Simulation summary

formula & space group & case & experiment & functional & remark & top zone-centre optical mode [cm^-1] \\
\hline
TiSiO$_4$ & Cmmm & +0.5% biaxial strain parallel to (010) & - & DFT-PBE & without LO-TO splitting & 820 \\
In$_2$S$_3$ & - & two-dimensional crystal & - & PET-OMat-S (machine-learned potential) & without LO-TO splitting & 284 \\
zinc-blende InP & F-43m & +2% biaxial strain in the (001) plane & unstrained InP (zinc blende, F-43m): highest zone-centre phonon 305 cm⁻¹ (single crystal, 300 K, Raman scattering) & DFT (LDA) & without LO-TO splitting & 301 \\
LaNiPS & P4/nmm & - & - & MACE-MPA-0 (machine-learned potential) & doubtful: it relaxed to a cell whose proportions differ from the given one's by over 8%; without LO-TO splitting & 314 \\
L12 MnPt$_3$ & Pm-3m & - & - & DFT-PBE & without LO-TO splitting & 198 \\
anatase TiO2 & I41/amd & -2% biaxial strain in the (001) plane & unstrained TiO2 (anatase, I41/amd): highest zone-centre phonon 639 cm⁻¹ (powder, Raman) & r2SCAN+D3(BJ) & without LO-TO splitting & 684 \\
Ge$_5$Sn$_7$ & P3m1 & - & - & DFT-PBE & without LO-TO splitting & 244 \\
CsTe$_2$Se$_6$ & R-3m & - & - & MACE-MPA-0 (machine-learned potential) & without LO-TO splitting & 194 \\
HgCd$_2$S$_2$Se & P3m1 & +0.8% biaxial strain parallel to (0001) & - & DFT-PBE & without LO-TO splitting & 265 \\
AlFe$_2$Nb & Fm-3m & fixed VFe$_2$Al cell & - & DFT-PBE & without LO-TO splitting & 394 \\
NbYO$_4$ & P-4m2 & - & NbYO4 (M fergusonite (monoclinic), C2/c): highest zone-centre phonon 815 cm⁻¹ (powder, Raman-active modes only, Raman spectroscopy) & DFT-PBE & without LO-TO splitting & 625 \\
Ga4Al3N4As3 & Cm & - & - & MACE-MPA-0 (machine-learned potential) & doubtful: it relaxed to a cell whose proportions differ from the given one's by over 8%; without LO-TO splitting & 547 \\
NaScNb2O6 & P4/mmm & - & - & MACE-MPA-0 (machine-learned potential) & without LO-TO splitting & 706 \\
Al$_2$CuCo & Fm-3m & - & - & MACE-MPA-0 (machine-learned potential) & without LO-TO splitting & 316 \\
Al$_3$Co & Pm-3m & - & - & DFT-r2SCAN & without LO-TO splitting & 421 \\
LaYLu2O6 & R32 & - & - & SevenNet-0 (machine-learned potential) & without LO-TO splitting & 629 \\
ScIn3N4 & P3m1 & - & - & DFT-r2SCAN & without LO-TO splitting & 626 \\
Re2CuGa & P4/mmm & - & - & PET-OMat-S (machine-learned potential) & without LO-TO splitting & 252 \\
IrMoO5 & Amm2 & - & - & PET-OMat-S (machine-learned potential) & without LO-TO splitting & 830 \\
GaInPSb & Pmm2 & -0.8% biaxial strain parallel to (001) & - & DFT-PBE & without LO-TO splitting & 292 \\
MgO & - & uniaxially strained by +1.5% along [110], zero transverse strain & unstrained MgO (rocksalt, Fm-3m): highest zone-centre phonon 401 cm⁻¹ (powder, IR absorption) & DFT-PBE & without LO-TO splitting & 375 \\
ZrGeO$_4$ & P2$_1$/m & - & ZrGeO4 (I41/a): highest zone-centre phonon 802 cm⁻¹ (powder, Raman spectroscopy) & SevenNet-l3i5 (machine-learned potential) & without LO-TO splitting & 831 \\
MgSc2C2 & P-6m2 & -1% biaxial strain in the (0001) plane & - & AM05 & without LO-TO splitting & 619 \\
CuPt-ordered GaAlAs2 & R3m & - & - & PBE+D3(BJ) & without LO-TO splitting & 364 \\